When Zr2TiN (P6_3/mmc, hexagonal) is calculated with r²SCAN, the volume is 16.8 Å³ per atom.
When Zr3WN6 (Cmc2_1, orthorhombic) is calculated with r²SCAN, the volume is 12.5 Å³ per atom.
We ran r²SCAN on RbGe3As3 (Pnma, orthorhombic) and found that its volume is 27.9 Å³ per atom.
We ran r²SCAN on Sr3CuZn3 (Imm2, orthorhombic) and found that its volume is 28.1 Å³ per atom.
We ran r2SCAN+rVV10 on La2Pt3Ge (Pmm2, orthorhombic) and found that its volume is 22.3 Å³ per atom.
We ran r2SCAN+rVV10 on Pr3SiS2 (Immm) (no spin) and found that its volume is 25.8 Å³ per atom.
We ran r²SCAN on Sc3Sb2Se (P-3m1, trigonal) and found that its volume is 23.7 Å³ per atom.
We ran r²SCAN on Lu3HgN (Pm-3m, cubic) and found that its volume is 19.9 Å³ per atom.
When ordered ZnGe0.125Si0.875Sb0.5As1.5 (P1, triclinic) is calculated with r2SCANh, the volume is 22.9 Å³ per atom.
When Lu3Pd2Ga9 (Immm, orthorhombic) is calculated with r2SCAN+rVV10, the volume is 17.1 Å³ per atom.
We ran HSEsol on PbGa2Te2Se2 (Pccn) (no spin) and found that its volume is 28.7 Å³ per atom.
When hexagonal ScRuSi is calculated with r²SCAN, the volume is 15.3 Å³ per atom.
We ran r²SCAN on Bi4O7 (P-1, triclinic) and found that its volume is 15.7 Å³ per atom. As measured, it has a volume of 15.47 Å³/atom (diffraction).
We ran r²SCAN on Ir3Sn7 (Im-3m, cubic) and found that its volume is 21.0 Å³ per atom. As measured, it has a volume of 20.45 Å³/atom (diffraction).
We ran r²SCAN on Ba2Ag3In (Cm, monoclinic) and found that its volume is 29.2 Å³ per atom.
We ran r2SCAN+rVV10 on Zn2AsN3 (Cmc2_1, orthorhombic) and found that its volume is 11.4 Å³ per atom.